AgMgLa (P-62m) was studied in r2SCAN, where its incompressibility equals 50 GPa. Al$_{2}$Ca$_{3}$Si$_{2}$ (Immm) was studied in r2SCAN, where its incompressibility equals 53 GPa. Within r2SCAN, Pb$_{2}$Ni$_{2}$NbSc (R3m) is found to have an incompressibility of 118 GPa. Within r2SCAN+rVV10, La$_{2}$CaSb$_{2}$ (I4/mmm) is found to have an incompressibility of 52 GPa. Within r2SCAN, SiAsN$_{3}$ (P2$_{1}$) is found to have an incompressibility of 118 GPa. Mg2(BO3)F (Pnma) was studied in r2SCAN, where its incompressibility equals 132 GPa. Within r2SCAN, ordered HgSe$_{0.25}$S$_{0.75}$ (P-43m) is found to have an incompressibility of 55 GPa. TaSe$_{4}$ (P4/mcc) was studied in r2SCAN+rVV10, where its incompressibility equals 60 GPa. alpha-SnSe (Pnma) was studied in r2SCAN+rVV10, where its incompressibility equals 30 GPa. In the lab, it shows a bulk modulus of 31 GPa (isothermal). Within r2SCAN, Pd5CuBi2 (Pmma) is found to have an incompressibility of 133 GPa. NaGaTe2 (I-42d) was studied in r2SCAN, where its incompressibility equals 24 GPa. Within r2SCAN, HfZrCu2Ga2 (Pmc21) is found to have an incompressibility of 137 GPa. MnBO$_{3}$ (C2/c) was studied in r2SCAN+U, where its incompressibility equals 160 GPa. Mn$_{5}$SiC (Cmcm) was studied in r2SCAN, where its incompressibility equals 133 GPa. Mn$_{2}$Cd$_{3}$Te$_{5}$ (I-4m2) was studied in r2SCAN, where its incompressibility equals 40 GPa. Within r2SCAN, InRh$_{3}$Dy$_{2}$ (P-3m1) is found to have an incompressibility of 135 GPa. Cu$_{2}$CaRaO$_{4}$ (P4/mmm) was studied in r2SCAN+U, where its incompressibility equals 120 GPa. Within r2SCAN, W$_{2}$K$_{2}$O$_{7}$ (P2$_{1}$/c) is found to have an incompressibility of 60 GPa. Within r2SCAN, Al$_{4}$GaCuSe$_{8}$ (P-4) is found to have an incompressibility of 46 GPa. LaIn4 (Imma) was studied in r2SCAN, where its incompressibility equals 54 GPa. tetragonal MoB was studied in r2SCAN, where its incompressibility equals 326 GPa. Experiment gives it a bulk modulus of 311 GPa (powder, angle-dispersive X-ray diffraction in a diamond anvil cell). Within r2SCAN+rVV10, Ti$_{3}$Ca$_{2}$O$_{8}$ (C2/m) is found to have an incompressibility of 144 GPa. Within r2SCAN+U, Mo$_{2}$Ba$_{3}$O$_{8}$ (C2) is found to have an incompressibility of 58 GPa. Within r2SCAN+rVV10, K$_{3}$CuC$_{4}$N$_{4}$ (R3c) is found to have an incompressibility of 22 GPa.